Calculated properties

At the HSE level, Li4NiSn4O12 (I2_12_12_1, orthorhombic) shows a calculated lowest direct bandgap of 3.16 eV.

According to r²SCAN, Li2SrS2 (Pnma, orthorhombic) has a net magnetic moment μ of 0.0 Bohr magnetons per atom.

At the DD-r²SCANH with spin-orbit coupling level, BaHgSe2 (Pca21) shows a calculated bandgap of 3.0 eV. When BaHgSe2 (Pmc21) is measured, the band gap is 1.56 eV (optical diffuse reflectance spectroscopy).

At the r²SCAN level, tetragonal strontium magnesium tungstate shows a V/N of 12 Å³ per atom.

According to r²SCAN+rVV10, Y5GaTe4 (P-1) has a shear modulus μ of 37 GPa and an elastic modulus (E) of 94 GPa.

According to r²SCAN+rVV10, harmonic, silicon ditelluride (SiTe2) (R3, rhombohedral) has a frequency of the lowest-lying optic mode at the Brillouin-zone centre (r²SCAN, imaginary taken as negative) of 43 cm⁻¹, a highest optical phonon frequency at the Gamma point calculated with r2SCAN without LO/TO splitting of 381 cm⁻¹, a lowest cell-doubling phonon frequency (r2SCAN, negative if imaginary) of 19 cm⁻¹, a highest lattice vibrational frequency from the r2SCAN meta-GGA of 396 cm⁻¹, a r²SCAN mean phonon frequency of 169 cm⁻¹ and an upper bound over lower bound of the lowest forbidden phonon frequency range (DFT-r2SCAN, 1 if there is none) of 1.29.

According to r²SCAN+U, Ag6CuMn5F36 (P-1) has a V/N of 13 Å³ per atom.

According to HSE, Co2MnFeS4 (I-4, tetragonal) has a calculated bandgap of 2.3 eV.

According to r²SCAN+rVV10, La2Sn2O7 (Fd-3m) has a bulk elastic modulus of 177 GPa. In experiments on it, the bulk modulus is 188.9 GPa (powder, ultrasonic resonance).

At the RPBE level, InSnI4 (P1, triclinic) (compare: mixture) shows a V0 (RPBE) of 68.89 Å³ per atom and a RPBE enthalpy of formation ΔHf at 0 K of -0.549 eV/atom.

At the r²SCAN level, Ti13Ir8Sn3O3 (R-3m, rhombohedral) shows a V/N of 15 Å³ per atom.

According to vdW-DF-cx, GeSb4Se7 (C2/m) has a net magnetic moment μ of 0.0 Bohr magnetons per atom.

According to r²SCAN+rVV10, BeF2 (C2/m) has a V/N of 15 Å³ per atom. In experiments on BeF2 (P6222), the volume is 12.43 Å³/atom (diffraction).

According to r²SCAN, Fe9B2As4 (I-42m) has a ρ of 7.69 g/cm^3, an atomisation energy per atom of 4.43 eV/atom and an electronic DOS g(EF) of 0.565 per eV per atom.

At the r²SCAN level, Pd2SnGe (P2_1/m, monoclinic) shows a V/N of 18 Å³ per atom.

At the r²SCAN level, Re3TcC2 (Pmn21) shows a net magnetic moment μ of 0.0 Bohr magnetons per atom.

According to r²SCAN, LiScRh4Ga2 (R-3m, rhombohedral) has a ρ of 9.05 g/cm^3, an energy above the convex hull of competing phases of 9 meV per atom, an atomisation energy per atom of 4.94 eV/atom and an electronic DOS g(EF) of 0.36 per eV per atom.

At the r²SCAN level, the (010) surface of AcNi2As2 (Pnma) (no spin) shows a work function φ of 3.8 eV.

At the r²SCAN level, the (20-23) surface of TiW4C5 (P-6m2) shows a specific surface energy of 3.6 J m⁻².

At the GGA-PBEsol level, ReRh (Pmma, orthorhombic) shows a ρ of 17.32 g/cm^3, an energy above the convex hull of competing phases of -18 meV per atom and an electronic DOS g(EF) of 0.50 per eV per atom.

At the r²SCAN+rVV10 level, K2Ag(HF2)I2 (C222_1, orthorhombic) shows a Fröhlich αe of 2.78, a large-polaron binding energy Ep (electrons) of 72.6 meV, a Fröhlich polaron mass for electrons of 0.638 mₑ, a static relative permittivity εs entering the polaron model of 7.5 and a mode-averaged longitudinal polar-optical phonon energy of 25 meV.

According to r²SCAN, Er4Rh3Pt9 (Pm-3m, cubic) has a V/N of 17 Å³ per atom.

At the r²SCAN level, Y5TaN6 (C2/m, monoclinic) shows a formation energy per atom of -1.8 eV/atom.

At the r²SCAN+U level, K3MoO5 (P4/nmm, tetragonal) shows a V/N of 20 Å³ per atom.